formula, space group, case, functional, computed band gap [eV], measured
Co4Pd3Ni3, P3m1, +2% uniaxial strain along [11-20], HSE, 0.0, -
monoclinic C4H6, C2/m, -2.25% biaxial strain in the (001) plane, DFT-LDA, 4.5, -
tetragonal Al4GaAs5, I-4m2, -, SCAN, 1.7, -
hexagonal LaCmBr3Cl3, P-6, -1.5% uniaxial strain along [11-20], r2SCAN50, 7.7, -
orthorhombic Na5RbAs2, Immm, -, HSE, 0.4, -
rhombohedral SnRu4Nb3, R-3m, -, HSE, 0.0, -
monoclinic Ti3Se4, C2/m, -, PBEsol+DMFT, 0.0, "band gap 0 eV (metallic, no gap)"
Ge4SSeTe2, I-42m, -, HSE, 0.0, -
tetragonal Zn2CuMgO4, I-42m, at 6 GPa, r²SCAN, 0.0, -
orthorhombic TaYN2O, Pmc21, at 10 GPa, HSE, 3.1, "TaYN2O (alloy, Pnma) at ambient pressure: band gap 2.1 eV (diffuse reflectance)"
orthorhombic Ba3Ge4, Immm, at 1.5 GPa, r²SCAN, 0.0, -
orthorhombic C2HCl5, Pnma, -, HSE06+D3(BJ), 6.1, -